Computed values

GGA-PBEsol run on rhombohedral Pb₂STe in #160, R3m ordering, 38% unlike pairs finished: formation energy from the elements = -0.44 eV/atom
r²SCAN run on hexagonal Hf₄InC₂Bi in #187 finished: density = 12.39 g cm⁻³, mean NN distance = 2.487 Å, lattice parameter a = 3.368 Å, c-axis length = 14.48 Å, average nearest-neighbor distance at the 12-coordinate Bi site = 3.229 Å
r²SCAN run on Ca2Au4GaGe3 in P-4m2 finished: average volume per atom = 20.4 Å3/atom
LDA run on trigonal CaK₂Se₂ in #164, under biaxial strain of +1.6% in the (101̄0) plane, other dimensions fixed finished: energy difference ΔE with respect to the unstrained lattice = 2.850 meV/atom, average of the two in-plane principal stresses (tension taken as positive) = 0.936 GPa
GGA-PBEsol run on monoclinic Ba₃Sr₃Pb₂SbGe₃ in #5, biaxially strained by -1% in the (010) plane finished: average volume per atom = 33.0 Å3/atom
PBEsol+DMFT run on tetragonal LuRh₂Ni in #123 finished: largest long-lived d-shell local moment in the paramagnetic state = 0.224 μ_B, maximum short-time (τ = 0) d-shell moment = 1.209 μ_B, quasiparticle mass enhancement = 1.412
LDA run on monoclinic Ni₂Pd₈Ga in #12, moments aligned ferromagnetically (remark: doubtful: it includes the strain energy of another functional's geometry) finished: formation energy from the elements = -0.14 eV/atom
GGA-PBEsol run on rhombohedral FeCr₂SnO₆ in #146 finished: average volume per atom = 10.4 Å3/atom
rVV10 run on monoclinic benchrotrene in #11 finished: average volume per atom = 10.8 Å3/atom; vs measured: volume 11.10 Å³/atom (100 K, diffraction)
BEEF-vdW run on cubic Sc₂GeO₄ in #227 finished: average volume per atom = 13.6 Å3/atom
EAM (force field) run on orthorhombic FeNi₅ in #65, +1.5% strain applied along the [001] axis finished: average volume per atom = 11.1 Å3/atom
GGA-PBEsol run on tetragonal Mg₅Y in #123 finished: formation energy from the elements = -0.04 eV/atom
HSE run on monoclinic Au₈Zn₂Cd in #12 finished: average volume per atom = 17.2 Å3/atom
MACE-MPA-0 (machine-learned potential) run on orthorhombic MnAg₂ in #62 finished: Voigt–Reuss–Hill shear modulus = 32.61 GPa, Young's modulus (Voigt–Reuss–Hill average) = 87.31 GPa, Poisson's ratio (Hill) = 0.339, aggregate compressional wave velocity VP = 3.911 km s⁻¹, speed of sound (shear waves, polycrystal) = 1.931 km s⁻¹, θD^el = 250.3 K
r2SCAN+rVV10 run on orthorhombic lead zirconate titanate 50/50 in #25 (remark: doubtful) finished: average electron effective mass = 1.12 m₀
SevenNet-l3i5 (machine-learned potential) run on orthorhombic Sc₄P₃S in #65 finished: formation energy from the elements = -1.65 eV/atom
SCAN run on rhombohedral VPd₂Au in #166 (remark: doubtful: it includes the strain energy of another functional's geometry) finished: formation energy from the elements = -0.19 eV/atom
LDA run on rhombohedral LuAlH₆ in #166, pressure: 8 GPa (remark: doubtful) finished: average electron effective mass = 0.26 m₀
r²SCAN run on orthorhombic MnCu₂ in #62 finished: theoretical VBM–CBM gap = 0.00 eV
r2SCAN+rVV10 run on triclinic C₁₄H₁₆Cu₂N₈S₄ in #2, pressure: 1.5 GPa finished: highest spin moment of any atom = 0.510 μ_B
GGA-PBEsol run on trigonal In₂Al₄As₅Sb in #156 finished: average volume per atom = 25.6 Å3/atom
GGA-PBEsol run on La6FeCoC8 in P-1 finished: density = 6.606 g cm⁻³, mean NN distance = 1.885 Å, lattice parameter a = 5.696 Å, b = 5.703 Å, c-axis length = 8.462 Å, average distance from the La site to its first coordination shell = 2.983 Å
r²SCAN run on Ti₃C₂Si MAX phase, +2.25% [112̄0]/[0001] shear strain finished: mean NN distance = 2.191 Å, shortest C–neighbor distance in the first coordination shell = 2.079 Å, maximum first-shell bond length around carbon = 2.200 Å
GGA-PBEsol run on cubic Mg₆SnO₈ in #225, biaxially strained by -0.75% in the (001) plane (remark: doubtful) finished: hole effective mass (harmonic mean over directions) = 1.509 m₀